{"compound": "CaZnSn", "space_group": "F-43m", "system": "Cd_Sn center, 1 in 8", "method": "DFT (r2SCAN)", "cell parameter a [Å]": 6.677, "doped-site bond distance d_avg, averaged over the 4 nearest neighbours [Å]": 2.866, "ΔV/V (per-atom volumes) [%]": 0.757}
{"compound": "Zr2V3Mn", "space_group": "R-3m", "method": "DFT (r2SCAN)", "cell parameter a [Å]": 5.301, "c [Å]": 11.72}
{"compound": "Cd₃ZnS₂Se₂", "space_group": "Amm2", "method": "DFT-PBEsol", "cell parameter a [Å]": 3.927, "lattice parameter b [Å]": 10.54, "c [Å]": 8.201}
{"compound": "Mg₃CdSe₄", "space_group": "P-43m", "system": "Cu_Cd center, 1 in 8", "method": "DFT (r2SCAN)", "cell parameter a [Å]": 5.974, "doped-site bond distance d_avg, averaged over the 4 nearest neighbours [Å]": 2.454, "ΔV/V (per-atom volumes) [%]": -0.885}
{"compound": "SrCaRu₂O₆", "space_group": "Amm2", "method": "DFT (r2SCAN)", "cell parameter a [Å]": 7.340, "lattice parameter b [Å]": 3.182, "c [Å]": 9.892}
{"compound": "FeCo₃Ga₄", "space_group": "P4/mmm", "system": "Al_Ga center (next to 4 Co and 4 Fe), 25% Al", "method": "DFT (r2SCAN)", "remark": "doubtful: the cells may be in different spin or electronic states, so their differences needn't come from the stated change", "cell parameter a [Å]": 2.900, "c [Å]": 11.21, "doped-site bond distance d_avg, averaged over the 8 nearest neighbours [Å]": 2.493, "ΔV/V (per-atom volumes) [%]": -1.520}
{"compound": "Sc2IrAl", "space_group": "Fm-3m", "system": "Hf substituting for Sc, 1 in 16", "method": "DFT (r2SCAN)", "cell parameter a [Å]": 6.577, "doped-site bond distance d_avg, averaged over the 8 nearest neighbours [Å]": 2.813, "ΔV/V (per-atom volumes) [%]": 0.342}
{"compound": "In₄Ga₄Se₇Te", "space_group": "P1", "method": "r2SCAN+D3(BJ)", "cell parameter a [Å]": 3.916, "lattice parameter b [Å]": 6.782, "c [Å]": 17.19}
{"compound": "MgAl2O4", "space_group": "Cmcm", "system": "Ta substituting for Mg, 1 in 10", "method": "hybrid DFT (HSE06)", "cell parameter a [Å]": 2.802, "lattice parameter b [Å]": 9.198, "c [Å]": 9.345, "doped-site bond distance d_avg, averaged over the 6 nearest neighbours [Å]": 2.208, "ΔV/V (per-atom volumes) [%]": 1.358}
{"compound": "PtPd2Al", "space_group": "Fmmm", "system": "Sn substituting for Al, 1 in 8", "method": "DFT (r2SCAN)", "cell parameter a [Å]": 7.657, "lattice parameter b [Å]": 7.722, "c [Å]": 8.032, "doped-site bond distance d_avg, averaged over the 12 nearest neighbours [Å]": 2.821, "ΔV/V (per-atom volumes) [%]": 1.418}
{"compound": "Zr2B", "space_group": "R3m", "method": "DFT (r2SCAN)", "cell parameter a [Å]": 3.209, "c [Å]": 34.50, "crystal density [g/cc]": 6.258, "average nearest-neighbor distance ⟨dNN⟩ [Å]": 2.506, "shortest interatomic distance [Å]": 1.853}
{"compound": "TiIrPdCu", "space_group": "F-43m", "method": "DFT (r2SCAN)", "cell parameter a [Å]": 6.067, "crystal density [g/cc]": 12.20, "average nearest-neighbor distance ⟨dNN⟩ [Å]": 2.627, "shortest interatomic distance [Å]": 2.627}
{"compound": "CsYZnSe3", "space_group": "Cmcm", "system": "Bi substituting for Se (4-fold site), 1 in 18", "method": "DFT (r2SCAN)", "cell parameter a [Å]": 4.178, "lattice parameter b [Å]": 16.36, "c [Å]": 10.97, "doped-site bond distance d_avg, averaged over the 4 nearest neighbours [Å]": 2.934, "ΔV/V (per-atom volumes) [%]": 2.190}
{"compound": "Nb2Pd4InGa", "space_group": "Pmmm", "method": "DFT (r2SCAN)", "cell parameter a [Å]": 2.917, "lattice parameter b [Å]": 5.859, "c [Å]": 7.504}
{"compound": "GaAl₄PAs₄", "space_group": "Cm", "system": "Se_As center (next to 3 Al and 1 Ga), 1 in 20", "method": "DFT (r2SCAN)", "cell parameter a [Å]": 6.895, "lattice parameter b [Å]": 19.91, "c [Å]": 3.994, "doped-site bond distance d_avg, averaged over the 4 nearest neighbours [Å]": 2.555, "ΔV/V (per-atom volumes) [%]": -0.019}
{"compound": "stannite Cu₂CdSnS₄", "space_group": "I-42m", "system": "Pd_Cu center, 1 in 8", "method": "DFT (r2SCAN)", "cell parameter a [Å]": 5.581, "c [Å]": 10.98, "doped-site bond distance d_avg, averaged over the 4 nearest neighbours [Å]": 2.403, "ΔV/V (per-atom volumes) [%]": 0.876}
{"compound": "Sn₂Ge₃", "space_group": "C2", "system": "Bi_Sn center (next to 2 Ge and 2 Sn), 1 in 12", "method": "DFT (r2SCAN)", "cell parameter a [Å]": 13.52, "lattice parameter b [Å]": 6.076, "c [Å]": 9.551, "doped-site bond distance d_avg, averaged over the 4 nearest neighbours [Å]": 2.857, "ΔV/V (per-atom volumes) [%]": 1.599}
{"compound": "Sc₈Se₃S₄", "space_group": "C2/m", "method": "DFT (r2SCAN)", "cell parameter a [Å]": 10.56, "lattice parameter b [Å]": 10.59, "c [Å]": 7.462}
{"compound": "Al₇PSb₆", "space_group": "I-4m2", "method": "DFT-PBEsol", "cell parameter a [Å]": 4.295, "c [Å]": 42.14}
{"compound": "Mo₃VS₆Se₂", "space_group": "Imm2", "method": "r2SCAN+D3(BJ)", "cell parameter a [Å]": 3.204, "lattice parameter b [Å]": 24.64, "c [Å]": 5.551}
{"compound": "NdScGe", "space_group": "I4/mmm", "method": "DFT-PBEsol", "cell parameter a [Å]": 4.244, "c [Å]": 15.83, "crystal density [g/cc]": 6.099, "average nearest-neighbor distance ⟨dNN⟩ [Å]": 2.957, "shortest interatomic distance [Å]": 2.867, "observed": "a = 4.312, c = 15.813 Å (single crystal, single-crystal X-ray diffraction)"}
{"compound": "Mg₂Zn₃Al", "space_group": "R-3m", "method": "DFT (r2SCAN)", "cell parameter a [Å]": 5.205, "c [Å]": 12.75}
{"compound": "PtNi₅Ga₂", "space_group": "I4/mmm", "system": "Pb_Ga center, 1 in 8", "method": "DFT-PBEsol", "cell parameter a [Å]": 5.152, "c [Å]": 7.245, "doped-site bond distance d_avg, averaged over the 12 nearest neighbours [Å]": 2.657, "ΔV/V (per-atom volumes) [%]": 2.402}
{"compound": "MgZr₃N", "space_group": "Pm-3m", "system": "P_N center, 1 in 8", "method": "DFT (r2SCAN)", "cell parameter a [Å]": 4.571, "doped-site bond distance d_avg, averaged over the 6 nearest neighbours [Å]": 2.431, "ΔV/V (per-atom volumes) [%]": 3.518}